At the GFN1-xTB (tight binding) level, In6BAs7 (R3m, #160) shows a volume per atom of 25.9 Å3/atom.

At the GFN1-xTB (tight binding) level, SiC (Iba2, #45) shows a volume per atom of 10.8 Å3/atom. As measured, SiC (51-layer polytype, R3m) has a volume of 10.34 Å³/atom (diffraction).

According to Stillinger-Weber (force field), Cd2Zn6S5Se3 (P3m1, #156) (+1% biaxial strain in the (11-20) plane) has a volume per atom of 22.3 Å3/atom.

According to CHGNet 0.3.0 (machine-learned potential), ScGaO3 (Cm) (-1.6% biaxial strain in the (010) plane) has a volume per atom of 11.4 Å3/atom.

At the SevenNet-l3i5 (machine-learned potential) level, Ba2ScTe3F (I4mm) (at 3 GPa) shows a volume per atom of 32.9 Å3/atom.

At the RPBE level, Sb (Pm-3m) shows a volume per atom of 30.6 Å3/atom. Measurements on it find a volume of 31.55 Å³/atom (diffraction).

At the PET-OMAD-S+D3(BJ) (machine-learned potential) level, SbSI (Pnma, #62) (+0.75% uniaxial strain along [001]) shows a volume per atom of 26.4 Å3/atom. Experimentally, unstrained SbSI (Pnma) has a volume of 29.49 Å³/atom (diffraction).

At the WC level, Tl3SbS3 (R3m) shows a volume per atom of 26.5 Å3/atom.

According to DFT (PBE), LaYTi2O6 (P4/mmm) has a volume per atom of 12.0 Å3/atom.

At the DFT (PBEsol) level, InGa2N2As (P3m1, #156) (-1% biaxial strain in the (11-20) plane) shows a volume per atom of 16.1 Å3/atom.

At the MACE-MPA-0 (machine-learned potential) level, ε-Cu3Sn (Pmmn) shows a volume per atom of 14.4 Å3/atom. In experiments on it, the volume is 14.05 Å³/atom (diffraction).

At the DFT (PBEsol) level, Sn2GeSiO8 (C2/m, #12) shows a volume per atom of 10.4 Å3/atom.

At the DFT (PBEsol) level, TaRu (P4/mmm) (started as P4/mmm) shows a volume per atom of 15.5 Å3/atom. In experiments on it, the volume is 15.79 Å³/atom (diffraction).

At the PET-MAD-S 1.6 (machine-learned potential) level, AgBF4 (Cmcm) shows a volume per atom of 13.3 Å3/atom. In the lab, AgBF4 (Pnma) shows a volume of 12.09 Å³/atom (diffraction).

At the MACE-MPA-0 (machine-learned potential) level, ruthenium cobalt nickel silicide (RuCo2NiSi4) (R-3m, #166) (-3.6% uniaxial strain along [11-20]) shows a volume per atom of 11.3 Å3/atom.

According to rev-vdW-DF2, gold indium tin antimonide (AuIn2Sn2Sb) (R3m, #160) (-1.2% biaxial strain in the (0001) plane) has a volume per atom of 28.8 Å3/atom.